Within HSE06, orthorhombic Cu2SiO3 [Cmc21, orthorhombic] is found to have a theoretical least direct gap of 3.21 eV.
monoclinic InSbSe [P21/m, monoclinic] was studied in HSE06, where its theoretical least direct gap equals 1.39 eV and its theoretical band gap with spin-orbit coupling equals 1.08 eV.
CaPt3O6 [Cmmm] was studied in HSE06, where its theoretical least direct gap equals 1.11 eV.
Within HSE06, monoclinic Zn2MnPd2O8 [C2/m, monoclinic] is found to have a theoretical least direct gap of 2.80 eV and a theoretical band gap with spin-orbit coupling of 2.63 eV.
Within HSE06, orthorhombic Zn5Te4Se [Imm2, orthorhombic] is found to have a theoretical least direct gap of 2.10 eV.
Ca3Ge2P4 [P21/c] was studied in r2SCAN+rVV10, where its theoretical least direct gap equals 1.01 eV.
Within HSE06, tetragonal Tl2CdSnS4 [I-42m, tetragonal] is found to have a theoretical least direct gap of 1.44 eV and a theoretical band gap with spin-orbit coupling of 1.22 eV.
cubic Ti(CO3)2 (titanium(IV) carbonate) [Pa-3, cubic] was studied in HSE06, where its theoretical least direct gap equals 3.86 eV, its density equals 2.60 g/cm³ and its energy above competing phases equals 29 meV/atom.
Experimentally, CaMoO4 (I41/a) has a band gap of 3.79 eV (tetragonal scheelite, powder, UV-vis diffuse reflectance), a band gap of 4.76 eV (single crystal, optical absorption edge) and a density of 4.22 g/cm³ (powellite). scheelite-type calcium molybdenum oxide [I41/a, tetragonal] was studied in HSE06, where its theoretical least direct gap equals 5.07 eV, its theoretical band gap with spin-orbit coupling equals 5.06 eV, its density equals 4.22 g/cm³ and its energy above competing phases equals -148 meV/atom.
rhombohedral InSbTe3 [R3m, rhombohedral] was studied in HSEsol, where its theoretical least direct gap equals 0.86 eV, its theoretical band gap with spin-orbit coupling equals 0.08 eV, its density equals 6.58 g/cm³ and its energy above competing phases equals 29 meV/atom.
monoclinic Ag2NiGeO4 [P2/m, monoclinic] was studied in r2SCAN+U, where its theoretical least direct gap equals 1.01 eV.
Experimentally, SrAl2O4 (P21) has a band gap of 6.5 eV and an optical gap of 6.5 eV (onset of fundamental absorption in VUV spectra). SrAl2O4 [P21] was studied in HSE06, where its theoretical least direct gap equals 6.04 eV and its theoretical band gap with spin-orbit coupling equals 5.95 eV.
Within HSE06, monoclinic TlNbO4 [P2/c, monoclinic] is found to have a theoretical least direct gap of 3.68 eV and a theoretical band gap with spin-orbit coupling of 3.56 eV.
triclinic Li3Ni5O10 [P1, triclinic] was studied in r2SCANh, where its theoretical least direct gap equals 1.48 eV, its density equals 4.82 g/cm³ and its energy above competing phases equals 42 meV/atom.
rhombohedral Mg3MoO6 [R3, rhombohedral] was studied in HSE06, where its theoretical least direct gap equals 4.02 eV and its theoretical band gap with spin-orbit coupling equals 3.83 eV.
trigonal Mg3SeS2 [P-3m1, trigonal] was studied in HSE06, where its theoretical least direct gap equals 3.87 eV, its density equals 3.24 g/cm³ and its energy above competing phases equals 17 meV/atom.
Within HSEsol, monoclinic RbNb2PSe10 [Pc, monoclinic] is found to have a theoretical least direct gap of 1.81 eV, a theoretical band gap with spin-orbit coupling of 1.75 eV, a density of 4.77 g/cm³ and an energy above competing phases of -9 meV/atom.
Within HSE06, Ruddlesden-Popper Ba2ZrO4 [I4/mmm, tetragonal] is found to have a theoretical least direct gap of 4.79 eV and a theoretical band gap with spin-orbit coupling of 4.61 eV.
corundum-type Mg4Ta2O9 was studied in HSE06, where its theoretical least direct gap equals 5.98 eV.
triclinic In5SnSb3Te [P1, triclinic] was studied in HSEsol, where its theoretical least direct gap equals 0.34 eV, its theoretical band gap with spin-orbit coupling equals 0.11 eV, its density equals 5.72 g/cm³ and its energy above competing phases equals 13 meV/atom.
When Ca3Ga2N4 (C2/c) is measured, the density is 4.211 g/cm³ (α, monoclinic, X-ray density). monoclinic Ca3Ga2N4 [C2/c, monoclinic] was studied in HSE06, where its theoretical least direct gap equals 3.18 eV, its theoretical band gap with spin-orbit coupling equals 3.18 eV, its density equals 4.27 g/cm³ and its energy above competing phases equals -38 meV/atom.
In the lab, Cu2ZnGeSe4 (I-4) shows a band gap of 1.38 eV (powder, diffuse reflectance). kesterite CZGeSe was studied in HSE06, where its theoretical least direct gap equals 1.05 eV.
alpha-bismuth iron oxide was studied in HSE06, where its theoretical least direct gap equals 3.48 eV and its theoretical band gap with spin-orbit coupling equals 3.39 eV.
Experiment gives MnGa2Se4 (defective chalcopyrite, I-4) a band gap of 2.67 eV (single crystal, 0 K, temperature-dependent optical absorption). Within HSE06, tetragonal MnGa2Se4 (manganese selenogallate) [I-42m, tetragonal] is found to have a theoretical least direct gap of 1.98 eV and a theoretical band gap with spin-orbit coupling of 1.90 eV.